First-principles data

formula	symmetry	case	theory	calculated lowest direct bandgap [eV]	expt.
BeO	Pm-3n	-	TASK	7.644	BeO (wurtzite, P63mc): band gap = 10.6 eV
YIn4N5	I-4m2	-	hybrid DFT (HSE06)	1.125	-
21R-SiC	R3m	ε_[1-100] = +2.4%, uniaxial	DSH	4.123	unstrained SiC (cubic, F-43m): smallest direct gap = 6.0 eV (300 K)
K2AuF	R-3m	-	WC	2.280	-
PbCd2S3	Imm2	-	DFT (LDA)	1.849	-
GaAl4N5	I4/m	-	DFT-PBEsol	3.646	-
Mg2Cd3S5	R3m	2 GPa	DFT-PBEsol	1.658	-
Hg3CdSe4	R3m	lattice fixed to that of Hg3ZnSe4	CAM-B3LYP	2.415	-